Calculated properties

KAg2SbS3 (space group P-1) (on the r2SCAN structure) was studied in r2SCANh, where its calculated least direct gap equals 2.60 eV. hexagonal YAlO3 (space group P63/mmc) (on the r2SCAN structure) was studied in HSE06 hybrid DFT, where its calculated least direct gap equals 5.70 eV. Experiment gives YPtSb (F-43m) a band gap of 0.16 eV (high-temperature resistivity). Within HSE06+D3, YPtSb (space group F-43m) is found to have a calculated least direct gap of 1.30 eV. MgFe2O4 (space group Imma) was studied in r2SCAN+rVV10, where its calculated least direct gap equals 1.22 eV. Within r2SCAN+rVV10, Pr2Te4O11 (space group C2/c) (remark: 4f levels left out) is found to have a calculated least direct gap of 3.95 eV. Within r2SCAN0, portlandite Ca(OH)2 is found to have a calculated least direct gap of 7.16 eV. HfPtSn (space group F-43m) was studied in B3LYP, where its calculated least direct gap equals 2.80 eV. Within r2SCANh, Cs2Ag2TiS4 (space group P4_2/mcm) (on the r2SCAN+rVV10 structure) is found to have a calculated least direct gap of 2.75 eV. When Cu2MgSiS4 (Pmn21) is measured, the band gap is 3.2 eV (orthorhombic). Cu2MgSiS4 (space group Pmn2_1) (on the r2SCAN structure) was studied in HSE06 with spin-orbit coupling, where its calculated least direct gap equals 3.07 eV. In experiments on ZrO2 (tetragonal, P42/nmc), the smallest direct gap is 5.87 eV (film, nanostructure, 5 nm layers in Al2O3 nanolaminate, Al2O3 absorption subtracted, optical transmission and reflection). ZrO2 (space group P4_2/nmc) was studied in revPBE, where its calculated least direct gap equals 4.15 eV. As measured, SrGeO3 (Pm-3m) has a smallest direct gap of 3.5 eV (cubic perovskite). Within r2SCAN0, SrGeO3 (space group Pm-3m) is found to have a calculated least direct gap of 4.30 eV. Ta3N5 (space group Cmcm) was studied in r2SCAN0, where its calculated least direct gap equals 3.44 eV. As measured, CsSnCl3 (Pm-3m) has a band gap of 2.83 eV (cubic perovskite, powder, 300 K, UV-visible diffuse reflectance). cubic CsSnCl3 (space group Pm-3m) (on the r2SCAN+rVV10 structure) was studied in G0W0@r2SCAN, where its calculated least direct gap equals 2.00 eV. marcasite FeTe2 (space group Pnnm) was studied in BLYP, where its calculated least direct gap equals 0.63 eV. Within HSE06 hybrid DFT, TaCl5 (space group C2/m) is found to have a calculated least direct gap of 4.15 eV. Experimentally, CsErZnTe3 (Cmcm) has a band gap of 2.12 eV (orthorhombic, approximate). CsErZnTe3 (space group Cmcm) was studied in HSE06 hybrid DFT (remark: 4f levels left out), where its calculated least direct gap equals 2.16 eV.